According to r2SCAN meta-GGA, cubic ScPtSb (space group F-43m, #216) (using the ScNiSb cell parameters) (remark: without LO-TO splitting) has a highest phonon wavenumber at q = 0 (without LO–TO splitting) of 290 1/cm. At the r2SCAN meta-GGA level, hexagonal PbGe (space group P63mc, #186) shows a V/N of 31.8 Å³/atom. At the TPSS level, rhombohedral Li2TaNbO6 (space group R-3, #148) ((0001)-plane biaxial strain: +1.6%) shows an effective mass of electrons of 0.61 mₑ. According to PET-OMat-S (machine-learned potential), rhombohedral MgSe (magnesium selenide) (space group R3m, #160) has a structural energy difference relative to the P63mc form of -0.88 meV per atom. At the GW (G₀W₀@PBE) level, zinc-blende aluminium antimonide ((001)-plane biaxial strain: -3.6%) shows a calculated lowest direct band-gap energy E_dir of 2.186 eV. Experimentally, unstrained AlSb (F-43m) has a smallest direct gap of 2.3 eV. According to r2SCAN meta-GGA, orthorhombic Pb3Sn3STe5 (space group Pmmm, #47) (+1.5% uniaxial strain parallel to [001]) has a length of lattice vector a of 4.459 Å, a b-axis lattice constant of 6.399 Å, a cell length c of 13.71 Å, a crystal density of 6.996 g/cm^3, a mean nearest-neighbour distance of 3.151 Å and a shortest Te–neighbor distance in the first coordination shell of 3.179 Å. At the PET-OMat-S (machine-learned potential) level, WMo5 (space group P2/m) (-0.5% uniaxial strain along [100]) shows a V/N of 15.8 Å³/atom. According to r2SCAN meta-GGA, trigonal ScAlN2 (space group P3m1, #156) has a V/N of 12.4 Å³/atom. At the DFT-LDA level, trigonal In2GaS4 (space group P3m1, #156) shows a V/N of 22.9 Å³/atom. According to DFT (PBE), orthorhombic Sc5InN6 (space group Cmmm, #65) (sheared by +4.5% between the [100] and [001] axes) has a ΔE vs. the undeformed cell of 11.40 meV per atom and a τ of 6.880 GPa. According to DFT (PBE), orthorhombic Ag5CuSn2 (space group Pmm2, #25) ((010)-plane biaxial strain: -2%) has a calculated energy gap of 0.00 eV. At the DFT (PBE) level, rhombohedral IrCoSi4 (space group R-3m, #166) shows a N(E) within ~0.2 eV of EF of 0.364 states/eV per atom. According to PW91, InNaO (space group P4/mmm) has a V/N of 17.7 Å³/atom. At the MACE-MPA-0 (machine-learned potential) level, rhombohedral YSc3AlN5 (space group R3m, #160) shows a formation enthalpy of -1.68 eV/atom. According to DFT (PBE), CeZr (space group R-3m) has a calculated energy gap of 0.00 eV. According to PBE+D3(BJ), Nb2O5 (space group P21/m) (remark: doubtful) has a mean nearest-neighbour distance of 1.844 Å and a minimum distance from Nb to any other atom of 1.717 Å. According to DFT (PBE), Y2Cl3 (space group C2/m) (+3.6% biaxial strain in the (001) plane) has a ΔE vs. the undeformed cell of 6.533 meV per atom and an average in-plane stress (tensile positive) of 1.334 GPa. According to DFT (PBEsol), monoclinic lithium metavanadate (+1.5% uniaxial strain parallel to [001]) has a longest center-to-vertex distance in the Li coordination polyhedron of 2.293 Å and an average strain perpendicular to the loading direction of -0.543 %. According to LAK, hexagonal SnMoS4 (space group P-6m2, #187) (remark: doubtful: it includes the strain energy of another functional's geometry) has a formation enthalpy of -0.44 eV/atom. At the DFT (PBEsol) level, CoIr2 (space group P-3m1) shows a calculated energy gap of 0.00 eV. According to r2SCAN meta-GGA, monoclinic Hf2ZrTiO8 (space group Cm, #8) has a shortest Ti–neighbor distance in the first coordination shell of 1.934 Å and a longest center-to-vertex distance in the Ti coordination polyhedron of 2.021 Å. According to MS2, Heusler YAu2In (remark: doubtful: it includes the strain energy of another functional's geometry) has a formation enthalpy of -0.77 eV/atom. According to PBE+U, YScO3 (space group Pm-3m) has a calculated energy gap of 2.39 eV. Experiment gives YScO3 (amorphous) a band gap of 6.0 eV (film). According to PET-OMat-S+D3(BJ) (machine-learned potential), trigonal AlBN2 (space group P3m1, #156) (P = 16 GPa) has a V/N of 7.7 Å³/atom.